Computed values

| crystal | space group | case | method | remark | V/N [Å3/atom] | experimental value |
|---|---|---|---|---|---|---|
| cubic Rb₂TlBiCl₆ | Fm3̄m | - | DFT-PBEsol | - | 35.8 | - |
| orthorhombic Fe₃CoB₂ | Fmm2 | -0.8% biaxial strain in the (010) plane | DFT (LDA) | - | 8.2 | - |
| triclinic Al₂Ge₄O₁₁ | P1̄ | -1% uniaxial strain along [010] | r²SCAN+D3(BJ) | - | 13.4 | - |
| tetragonal SrSnPb₂ | P4/mmm | at 1.5 GPa | PBE+D3(BJ) | - | 29.5 | - |
| cubic TiGe | F4̄3m | - | DFT-PBEsol | - | 23.9 | - |
| tetragonal Hf₂ZrO₆ | I4/mmm | - | DFT (r2SCAN) | - | 10.8 | - |
| trigonal NiCuSn₂ | P3m1 | - | MACE-MPA-0 (machine-learned potential) | - | 18.4 | - |
| trigonal ordered Sn₀.₃₇₅Ge₀.₆₂₅ | P3m1 | at 1 GPa | DFT-PBE | - | 27.9 | - |
| Nb3WO8 | C2/m | -0.75% biaxial strain in the (001) plane | DFT-PBEsol | - | 11.4 | - |
| tetragonal ordered Hf₀.₅Zr₀.₅O₂ | P4/mmm | - | DFT-PBEsol | - | 10.7 | - |
| cubic LaFeO₃ | - | - | DFT (r2SCAN) | doubtful | 11.8 | LaFeO3 (Pnma): volume = 12.10 Å³/atom (50 K, diffraction) |
| bcc Cr | - | - | DFT (r2SCAN) | - | 11.3 | volume = 11.99 Å³/atom (diffraction) |
| hexagonal close-packed Lu | - | -2.25% uniaxial strain along [0001] | DFT (r2SCAN) | - | 28.7 | unstrained Lu (P63/mmc): volume = 29.50 Å³/atom (diffraction) |
| rhombohedral Li₅NCl₂ | R3̄m | - | PET-MAD-S 1.6+D3(BJ) (machine-learned potential) | - | 13.1 | - |
| KLiMn3O6 | C2 | - | DFT-PBEsol | - | 11.6 | - |
| tetragonal Pb₂HfTiO₆ | P4mm | +3% biaxial strain in the (001) plane | DFT (LDA) | - | 13.4 | - |